Simulation summary

Crystal  Symmetry  System  Theory  Remark  Result  experiment
beta-BeO  -  under 2.5 GPa  r2SCAN  -  wavenumber of the lowest-lying optical phonon at the Brillouin zone centre (negative if imaginary) 183.5 cm⁻¹; Tr(κL)/3 at room temperature 207.8 W m-1 K-1; basal-plane (⊥ c) lattice thermal conductivity at room temperature 162.5 W m-1 K-1; κL along the c axis at room temperature 298.4 W m-1 K-1; orientation-averaged phonon thermal conductivity at room temperature for isotopically pure material 209.8 W m-1 K-1  BeO (P63mc) at ambient pressure: thermal conductivity 2.5 W/(cm K) (approximate), thermal conductivity 210 W/(m K) (300 K); BeO (bromellite, P63mc) at ambient pressure: thermal conductivity 370 W/(m K) (in the basal plane)
Hg₆STe₅  #21  -  r2SCAN  -  atomic volume 33.8 Å³ per atom  -
SnSiGe₂  #156  biaxial ε∥ = +3%, (0001) plane  GFN1-xTB (tight binding)  -  atomic volume 26.6 Å³ per atom  -
Nb₃W₂  #139  -  r2SCAN  -  density ρ 12.60 g/cm^3; average nearest-neighbor distance 2.785 angstrom; a 3.238 angstrom; lattice parameter c 16.25 angstrom; average distance from the Nb site to the atoms in its nearest-neighbour shell 2.960 angstrom  -
PdCu6Ge  P-6m2  -  PBEsol  -  ΔHf -0.07 eV atom⁻¹  -
HfZrVN3  P3m1  -  PET-OMat-S (machine-learned potential)  not the ground state  atomic volume 11.0 Å³ per atom  -
BaCdOPo  #186  -  r2SCAN  -  a 4.506 angstrom; lattice parameter c 13.50 angstrom; density ρ 6.641 g/cm^3; average nearest-neighbor distance 2.453 angstrom  -
W₅Ag  #65  -  PBEsol  -  atomic volume 15.9 Å³ per atom  -
PbSi₃Ge₄  #6  -  HSEsol  -  calculated VBM–CBM gap 0.37 eV  -
Li₃LuBr₆  #146  -  PBEsol  -  calculated lowest direct bandgap 4.599 eV  -
NaLiCdI₄  #10  -  MACE-MPA-0 (machine-learned potential)  -  bulk modulus B 14 GPa  -
TaZrMo₂P₄  #25  -  r²SCAN+SOC  -  atomic volume 15.7 Å³ per atom  -
Al₅P₃As₂  #8  -  optB86b-vdW  doubtful: it includes the strain energy of another functional's geometry  ΔHf -0.59 eV atom⁻¹  -
TaNSe  R-3m  -  HSE06+D3(BJ)  -  calculated VBM–CBM gap 0.63 eV  -
Nb₄TiMo₃  #123  -  r²SCAN+SOC  -  average DOS within approximately ±0.2 eV of the Fermi level 0.984 states/eV per atom  -
CsMg4As3  P4/mmm  -  PBEsol  -  harmonic mean of the directional hole effective masses 1.046 m₀; Voigt–Reuss–Hill shear modulus 19.15 GPa; E_Hill 46.88 GPa; elastic stiffness c11 78.29 GPa; elastic stiffness c12 14.00 GPa  -
Al₂O₃  #160  -  BLYP+D3(BJ)  -  calculated lowest direct bandgap 4.419 eV  Al2O3 (α, R-3c): band gap 8.8 eV (direct)
Ga₅AlN₆  #65  biaxial ε∥ = +1%, (001) plane  PBEsol  doubtful  static dielectric constant 53.6  -
CaAg₂GeS₄  #23  +1.5% strain applied along the [100] axis  LDA  -  E_strain 0.886 meV atom⁻¹; tension-positive uniaxial stress 0.902 GPa  -
Ag₃VTe₄  #215  biaxially strained by +2% in the (110) plane, cell otherwise fixed  PET-OMat-S (machine-learned potential)  -  E_strain 4.151 meV atom⁻¹; ⟨σ∥⟩ (tension positive) 0.855 GPa  -
Cd₃SnS₃Te  #160  -  PET-OMAD-S (machine-learned potential)  -  wavenumber of the lowest-lying optical phonon at the Brillouin zone centre (negative if imaginary) 45.81 cm⁻¹  -
Mo  #229  -  r2SCAN  -  average DOS within approximately ±0.2 eV of the Fermi level 0.570 states/eV per atom; average vF 8.263 10⁵ m/s; directionally averaged bare plasma frequency 8.649 eV; direction-averaged resistivity scaling figure of merit (ρ0λ) 6.266 10⁻¹⁶ Ω m²  plasma energy 5.78 eV (from infrared Drude fit, optical); Mo (Im-3m): product of resistivity and mean free path 6.2 10⁻¹⁶ Ω m² (film, 295 K, by Fuchs' model, Fuchs-Sondheimer fit of resistivity against thickness)
Mg2AgGaTe4  I-42m  -  PET-OMAD-S (machine-learned potential)  -  bulk modulus B 39 GPa  -
Mn2CoSn  F-43m  +2% biaxial strain in the (111) plane  MACE-MPA-0 (machine-learned potential)  without LO-TO splitting  top zone-centre optical mode 203 cm⁻¹  -
SrCaAsBr  #160  -  HSE06  -  calculated lowest direct bandgap 2.158 eV; harmonic mean of the directional hole effective masses 0.614 m₀  -
SrGa₂H₂  #164  -  PBEsol  without LO-TO splitting  top zone-centre optical mode 1385 cm⁻¹  -
NbW₂RuC₄  #35  -  PBEsol  -  average DOS within approximately ±0.2 eV of the Fermi level 0.261 states/eV per atom; Voigt–Reuss–Hill shear modulus 249.2 GPa; E_Hill 610.7 GPa; Hill-averaged Poisson ratio 0.226; isotropic aggregate VP 7.562 km/s; polycrystalline shear wave velocity 4.502 km/s  -
TaMo4  I4/mmm  -  rVV10  -  calculated VBM–CBM gap 0.00 eV  -
CsBeBr₃  #12  -  PBEsol  -  static dielectric constant 6.0  -
sudovikovite (PtSe₂)  -  +0.5% strain applied along the [11-20] axis  r²SCAN+D3(BJ)  -  a 3.731 angstrom; lattice parameter c 5.202 angstrom; density ρ 9.318 g/cm^3; average nearest-neighbor distance 2.512 angstrom; smallest first-neighbour distance of platinum 2.512 angstrom; longest Pt–neighbour distance in the first coordination sphere 2.516 angstrom  unstrained PtSe2 (P-3m1): density 9.53 g/cm³; unstrained PtSe2 (trigonal, C6, P-3m1): a = 3.724, c = 5.062 Å
B₅P₃Sb₂  #160  biaxial ε∥ = +1%, (0001) plane  HSEsol  -  calculated VBM–CBM gap 0.78 eV  -
Al2SSe2  Cc  -  r²SCAN+D3(BJ)  -  atomic volume 23.7 Å³ per atom  -